Computed values

According to HSE06, the (100) Co$_{3}$Mn surface (#139) (8.6 Å film) has a calculated bandgap energy of 0.00 eV.

At the rev-vdW-DF2 level, the (001) Al$_{6}$NbTi$_{5}$ surface (#71) (17.8 Å film) shows a calculated bandgap energy of 0.00 eV.

At the HISS level, Pd$_{3}$TeSe$_{3}$ (#8) shows a calculated bandgap energy of 0.00 eV.

According to HSE06, a (0001) film of Cu3Si (about 8 Å thick, with Ag for the outermost Cu) has a calculated bandgap energy of 0.00 eV.

According to HSE06, the (11$\bar{2}$0) Cu$_{2}$Ca$_{2}$PAs surface (#187) (6.1 Å film) has a calculated bandgap energy of 1.11 eV.

At the HSE12 level, a (001)-oriented film of PbLiCsSe$_{2}$ (about 10 Å thick (on the ordered crystal's own axes), with Tl for the outermost Cs) shows a calculated bandgap energy of 1.78 eV.

According to PBEsol, Zn$_{2}$ZrSb (#119) has a calculated bandgap energy of 0.00 eV.

At the r2SCAN level, Zn$_{4}$Cd$_{2}$STe$_{2}$Se$_{3}$ (#8) shows a calculated bandgap energy of 1.33 eV.

According to HSE03, the (001) NaCl-type CeO surface (9.8 Å film) has a calculated bandgap energy of 0.00 eV.

According to HSE06, AuPt$_{2}$Ba$_{6}$ (#162) has a calculated bandgap energy of 0.00 eV.

At the HSE06 level, In2ZrF6 (C2/m) shows a calculated bandgap energy of 3.97 eV.

According to HSE06, Zn$_{5}$NbZr$_{4}$ (#123) has a calculated bandgap energy of 0.00 eV.

At the v2-sregTM level, PtNbGe (#62) shows a calculated bandgap energy of 0.00 eV. In the lab, it shows a band gap of 0 eV (metallic, no gap).

At the rev-vdW-DF2 level, PtIrRu₄W₂ (Amm2) shows a calculated bandgap energy of 0.00 eV.

At the PBEsol level, Zn$_{5}$Au$_{2}$Mg (#12) shows a calculated bandgap energy of 0.00 eV.

According to PBEsol, a (100)-oriented film of NiRb$_{2}$Sb$_{2}$ (about 7 Å thick (on the ordered crystal's own axes)) has a calculated bandgap energy of 0.51 eV.